Computed values

r2SCAN+rVV10 run on tetragonal BaLa2S4 in I-42d finished: mass density = 5.09 g/cc, formation energy with respect to competing phases = -12 meV atom⁻¹, cohesive energy = 5.81 eV/atom [experimental value: BaLa2S4 (Th3P4 type, I-43d): density 5.09 g/cm³ (X-ray density)]
r2SCAN run on orthorhombic Th2Re5Si5 in Amm2 finished: V/N = 17.4 Å³/atom
r2SCAN run on rhombohedral Lu6O7S2 in R-3 finished: mass density = 9.33 g/cc, cohesive energy = 6.96 eV/atom
r2SCAN run on Na3Nb2O4 in R-3m finished: net magnetic moment μ = 0.00 Bohr magnetons per atom
r2SCAN+D4 run on rhombohedral NH4SiCl3 in R3c finished: mass density = 1.70 g/cc, formation energy with respect to competing phases = 149 meV atom⁻¹
HSE06 run on trigonal Sc2CBr2 in P-3m1 finished: theoretical Eg = 1.49 eV
r2SCAN run on cubic Ni2TaGa in Fm-3m finished: V/N = 13.0 Å³/atom [experimental value: volume 13.05 Å³/atom (diffraction)]
r2SCANh run on chalcopyrite CdSiAs2 finished: net magnetic moment μ = 0.00 Bohr magnetons per atom
r2SCAN run on wurtzite BP in P63mc finished: V/N = 11.7 Å³/atom [experimental value: BP (F-43m): volume 11.68 Å³/atom (diffraction)]
r2SCAN run on tetragonal Ni2OsIr3 in P4/mmm finished: V/N = 13.0 Å³/atom
HSE06 run on rhombohedral TlYCdTe3 in R3m finished: theoretical Eg = 1.42 eV
r2SCAN run on Zr3AlC2 MAX phase in P6_3/mmc finished: bulk modulus B = 150 GPa
r2SCAN run on La2TiTaN5 in P4mm finished: V/N = 14.2 Å³/atom
r2SCAN+rVV10 run on TlBaCl5 in C2/c finished: modulus of rigidity = 6 GPa, tensile modulus = 17 GPa
r2SCAN run on AcPdBi in F-43m finished: formation energy from the elements = -1.04 eV/atom
r2SCAN run on Ti2TcFe in Fm-3m finished: V/N = 13.9 Å³/atom
r2SCANh run on monoclinic AlSiS3 in C2/m finished: theoretical Eg = 3.48 eV
r2SCAN run on LiRh3B in Pm-3m finished: mass density = 8.21 g/cc, formation energy with respect to competing phases = 233 meV atom⁻¹, total density of states (TDOS) at EF = 0.88 per eV per atom
r2SCAN+U run on orthorhombic WIBr2 in Cmcm finished: theoretical Eg = 3.05 eV
r2SCAN+U run on MgAlCrO4 spinel in Imma finished: V/N = 9.9 Å³/atom
r2SCAN+rVV10 run on Pb5I2F8 in R3m finished: net magnetic moment μ = 0.00 Bohr magnetons per atom
r2SCAN+U run on rhombohedral NaMnBr3 in R-3 finished: formation energy from the elements = -1.47 eV/atom
r2SCAN+rVV10 run on tetragonal FrCuCl3 in I4/mcm finished: formation energy from the elements = -1.44 eV/atom
r2SCAN+rVV10 run on rhombohedral Sb finished: mass density = 6.59 g/cc, formation energy with respect to competing phases = 0 meV atom⁻¹, cohesive energy = 2.80 eV/atom, total density of states (TDOS) at EF = 0.07 per eV per atom [experimental value: density 6.691 g/cm³ (at STP), cohesive energy 62 kcal/mol]
r2SCAN run on tetragonal NdMnSbO in P4/nmm (remark: 4f moments left out) finished: net magnetic moment μ = 0.00 Bohr magnetons per atom
r2SCAN+rVV10 run on tetragonal K2ReCl6 in P4/mnc finished: formation energy from the elements = -1.64 eV/atom [experimental value: K2ReCl6 (Fm-3m): formation enthalpy -1333 kJ/mol]
PBEsol, harmonic run on CsInSn2S6 in P-31m finished: lowest Γ-point optical phonon frequency (PBEsol, negative if imaginary) = 34 cm-1, highest Γ-point phonon frequency without LO-TO splitting (PBEsol) = 325 cm-1, PBEsol frequency of the softest cell-doubling mode (negative values denote imaginary modes) = 16 cm-1, largest imaginary phonon frequency from PBEsol (shown as negative, 0 if none) = 0 cm-1, maximum lattice vibrational frequency at the PBEsol level = 340 cm-1, ⟨ωph⟩ from PBEsol = 182 cm-1
r2SCAN run on GdSbO4 in I41/a finished: formation energy from the elements = -2.52 eV/atom
HSE06 run on Li2HfTeO6 in R3 finished: net magnetic moment μ = 0.00 Bohr magnetons per atom
HSE06 run on Tm2S3 in Pnma (remark: 4f moments left out) finished: net magnetic moment μ = 0.00 Bohr magnetons per atom
HSE06+D3 run on orthorhombic Zr2Sn2Se5S in Pmn2_1 finished: formation energy from the elements = -1.13 eV/atom
LDA against the same mixture run on tetragonal Pd2AgGa in P4/mmm, compare: mixture finished: LDA energy relative to the mixture of competing phases = 40 meV atom⁻¹